Computed values

Cu(111) (Fm-3m) on a Nd$_2$O$_3$(0001) (P-3m1) substrate, lattice match 2; r2SCAN+rVV10 with HSE06 band edges (remark: this method failed a lab check: a barrier's change between two metals on one substrate; 4f levels left out); electron barrier 2.35 eV; hole barrier 2.92 eV
film of ZnF$_2$(100) (P4$_2$/mnm) on Pb$_2$O$_3$(100) (P2$_1$/c); r2SCAN+rVV10; work of separation 0.586 J/m²; shortest distance across 1.98 Å; interface dipole 2.19 eV
film of Ca$_3$BN$_3$(110) (P4/mmm) on YNbO$_4$(010) (C2/c); r2SCAN+rVV10 with HSE06 band edges; valence offset (film less substrate) 3.38 eV; conduction offset (film less substrate) -0.508 eV
film of Fe$_3$O$_4$(111) (Fd-3m) on Ti(0001) (P6$_3$/mmc); r2SCAN+rVV10; work of separation 3.49 J/m²; shortest distance across 1.89 Å
Fm-3m Cu(110) on Pnma InSbS3(001); r2SCAN+rVV10 with HSE06 band edges (remark: this method failed a lab check: a barrier's change between two metals on one substrate); electron barrier 0.521 eV; hole barrier 1.63 eV
In$_{0.5}$Ga$_{0.5}$P/In$_{0.375}$Al$_{0.625}$P heterojunction, strained to GaAs (001); HSE06 + spin-orbit coupling; electron barrier from the first layer into the second -0.111 eV; hole barrier from the first layer into the second 0.312 eV; computed first layer's gap 1.94 eV; computed second layer's gap 2.14 eV
double perovskite MoNiBa$_2$O$_6$ (Fm-3m); r2SCAN+U; volume 13.1 Å³/atom; vs expt.: volume = 13.03 Å³/atom (diffraction)
SnCoLu (Pnma); DFT (r2SCAN); energy of formation -0.45 eV/atom
film of ScAlN$_2$(010) (Pmc2$_1$) [wurtzite (10-10)] on CaHCl(001) (P4/nmm); r2SCAN+rVV10; work of separation 0.444 J/m²; shortest distance across 2.69 Å; interface dipole 0.309 eV
film of Nb$_2$O$_5$(111) (C2/c) on YNbO$_4$(010) (C2/c); r2SCAN+rVV10 with HSE06 band edges; valence offset (film less substrate) 0.771 eV; conduction offset (film less substrate) -0.306 eV
Cu$_3$Au(111) deposited on β-gallia-structured Ga$_2$O$_3$(100); r2SCAN+rVV10; spacing 2.46 Å
Pm-3m TaIr3(110) on Im-3m W(110); r2SCAN+rVV10; work of separation 5.91 J/m²; shortest distance across 2.51 Å; contact potential -0.415 eV
vertical InOCl/PbI$_2$ heterostructure of monolayers; HSE06 with r2SCAN's spin-orbit shift; computed lower sheet's gap 2.54 eV; computed upper sheet's gap 4.25 eV
Hf$_2$CN (P4/mmm); DFT (r2SCAN); volume 12.0 Å³/atom
film of Ge(100) (Fd-3m) on BaSnO$_3$(100) (Pm-3m); r2SCAN+rVV10 with HSE06 band edges; valence offset (film less substrate) 2.83 eV; conduction offset (film less substrate) 0.917 eV
film of TiGa$_3$(112) (I4/mmm) on Sr$_3$SnO(100) (Pm-3m); r2SCAN+rVV10; work of separation 1.66 J/m²; shortest distance across 2.07 Å; contact potential 1.25 eV